ReSSe in #160 by PBE+D3(BJ) => density of states within about 0.2 eV of the Fermi energy 0.715 states/eV per atom, ⟨v$_{F}$⟩ 3.402 10⁵ m/s, VRH shear modulus G 26.87 GPa, VRH-averaged elastic modulus E 69.31 GPa, C$_{11}$ 142.6 GPa, C$_{12}$ 7.14 GPa
CdNiS2 in Fd-3m by LDA => average volume per atom 15 Å³/atom
ordered W$_{0.5}$Mo$_{0.5}$SSe in #6, under biaxial strain of +2% in the (001) plane by LDA => calculated band-gap energy 0.6 eV; vs lab value: W0.5Mo0.5SSe (alloy, P63/mmc): optical gap = 1.74 eV (nanostructure, UV-Vis absorbance)
ordered Ga$_{1.5}$Al$_{0.5}$O$_{3}$ in #8, shear strain of +4.5% between the [100] and [010] directions by HSE06@PBE => calculated band-gap energy 4.1 eV; vs lab value: Ga1.5Al0.5O3 (alloy, monoclinic beta, C2/m): band gap = 5.15 eV (film, XPS energy loss onset)